Computed values

## monoclinic ordered Ge0.5Si2.5N4 [#6], +1% biaxial strain in the (010) plane, other dimensions held
DFT (PBEsol) results
calculated bandgap: 3.87 eV

## tetragonal ordered Zr0.5Ti0.5O2 [#119], +1% uniaxial strain along [110]
DFT (PBEsol) results
calculated lowest direct bandgap: 2.471 eV
measured: unstrained Zr0.5Ti0.5O2 (alloy, Pbcn): band gap = 3.65 eV (diffuse reflectance at room temperature)

## hexagonal Al1 C2 Ta3 [#194], -1% uniaxial strain along [1-100]
DFT (PBE) results
length of lattice vector a: 3.079 Å
c-axis length: 19.33 Å
density: 12.35 g/cm3
average nearest-neighbor distance: 2.303 Å
shortest C–neighbor distance in the first coordination shell: 2.184 Å
longest C–neighbour distance in the first coordination sphere: 2.222 Å
measured: unstrained Al1 C2 Ta3 (P63/mmc): a = 3.09, c = 19.16 Å, density = 12.2 g/cm³ (theoretical density from lattice parameters)

## NaBaLaTeO6 [F-43m]
HSE06@PBE results
calculated lowest direct bandgap: 5.461 eV

## tetragonal ordered TiTa0.5Nb0.5Ru2 [#123]
WC results
remark: doubtful
density of states within about 0.2 eV of the Fermi energy: 0.861 states/eV per atom

## L10 PtPd [#123], -0.5% biaxial strain in the (001) plane
EAM (force field) results
remark: without LO-TO splitting
highest phonon wavenumber at q = 0 (without LO–TO splitting): 195 cm^-1

## cubic lutetium pyrogermanate [#227], on the lattice of Lu2Zr2O7
DFT (PBE) results
calculated bandgap: 1.64 eV

## NiSO4 [Cmcm]
rSCAN results
largest single-site spin moment (m_max): 1.672 μB
measured: ordered moment = 2.1 μB (orthorhombic, for Ni, 4.2 K)

## NiBNP [P-6m2], -1.2% biaxial strain in the (0001) plane
rev-vdW-DF2 results
density of states within about 0.2 eV of the Fermi energy: 0.516 states/eV per atom
strain-induced change in total energy: 7.399 meV/atom
direction-averaged in-plane stress σip (positive for tension): -7.267 GPa

## B2 RuGa [Pm-3m]
DFT (PBEsol) results
bulk modulus K: 228 GPa

## NaSb [P4/mmm]
PBE+D3 results
remark: without LO-TO splitting
highest phonon wavenumber at q = 0 (without LO–TO splitting): 182 cm^-1

## monoclinic C2 Si1 V1 [#6]
DFT (PBEsol) results
volume per atom: 9.6 Å³/atom

## InAl5N5Sb [P3m1], +1% biaxial strain in the (0001) plane
MACE-MPA-0 (machine-learned potential) results
volume per atom: 13.8 Å³/atom

## monoclinic Ge1 S4 Se4 Sn2 Zr1 [#5]
DFT (r2SCAN) results
volume per atom: 30.0 Å³/atom

## cubic trivanadium silicide
DFT (PBEsol) results
length of lattice vector a: 4.651 Å
density: 5.971 g/cm3
average nearest-neighbor distance: 2.394 Å
shortest Si–neighbor distance in the first coordination shell: 2.600 Å
longest Si–neighbour distance in the first coordination sphere: 2.600 Å
measured: a = 4.71 Å, density = 5.74 g/cm³ (cubic, theoretical density)

## trigonal Ga6 N5 P1 [#156]
PET-OMAD-S (machine-learned potential) results
volume per atom: 12.6 Å³/atom

## monoclinic C1 Hf4 N3 [#12], -3% biaxial strain in the (001) plane
CHGNet 0.3.0 (machine-learned potential) results
strain-induced change in total energy: 22.43 meV/atom
direction-averaged in-plane stress σip (positive for tension): -10.66 GPa

## Pt1 S1 Se5 Sn2, free-standing 2D crystal
PBE0@PBE results
calculated bandgap: 2.37 eV

## SnS2, sheet, +2% uniaxial strain along a shortest lattice vector
r2SCAN+D3(BJ) results
strain-induced change in total energy: 3.457 meV/atom
in-plane uniaxial stress (+ tensile, − compressive): 1.399 N/m

## ZrFe6Ge6 [P6/mmm]
DFT (PBE) results
density: 7.933 g/cm3
average nearest-neighbor distance: 2.527 Å
length of lattice vector a: 5.070 Å
c-axis length: 8.107 Å
average distance from the Zr site to its 20 nearest neighbors: 3.100 Å
measured: a = 5.053, c = 8.028 Å (300 K, powder neutron diffraction)

## orthorhombic Mn1 Rb2 Te2 [#72]
r2SCAN+rVV10 results
net magnetization: 1.00 μ_B/atom

## cubic strontium titanate [#221], -2.4% uniaxial strain along [111]
DFT (PBEsol) results
calculated lowest direct bandgap: 2.000 eV
measured: unstrained SrTiO3 (cubic perovskite, Pm-3m): smallest direct gap = 3.75 eV

## tetragonal ordered Sn0.5Si0.5O2 [#113]
SevenNet-l3i5 (machine-learned potential) results
G_Hill: 121.8 GPa
polycrystalline Young's modulus (Hill): 306.2 GPa
elastic stiffness coefficient c11: 271.3 GPa
elastic stiffness coefficient c12: 138.3 GPa
elastic stiffness coefficient c13: 159.2 GPa
elastic stiffness coefficient c33: 523.7 GPa

## orthorhombic Cu2 Ga1 O4 Sc1 [#44]
SevenNet-0 (machine-learned potential) results
E_form: -1.87 eV atom⁻¹